{"compound": "trigonal ordered In0.5Al0.5P0.5As0.5", "space_group": "P3m1", "system": "biaxially strained by +1.5% in the (0001) plane", "method": "HSE06@PBE", "calculated direct band gap [eV]": 1.853}
{"compound": "antifluorite lithium selenide", "space_group": "Fm-3m", "system": "P = 3 GPa", "method": "r²SCAN+D4", "calculated band gap [eV]": 3.4}
{"compound": "trigonal InGaAlN3", "space_group": "P3m1", "system": "biaxially strained by -1.6% in the (0001) plane", "method": "PET-MAD-S 1.6+D3(BJ) (machine-learned potential)", "E(ε) − E(0) [meV atom⁻¹]": 7.843, "mean in-plane stress (negative in compression) [GPa]": -6.546}
{"compound": "beta-lithium antimonide", "system": "uniaxially strained by -0.8% along [110]", "method": "GLLB-SC", "calculated direct band gap [eV]": 3.477, "observed": "Li3Sb (Fm-3m): smallest direct gap = 3.1 eV (film, optical)"}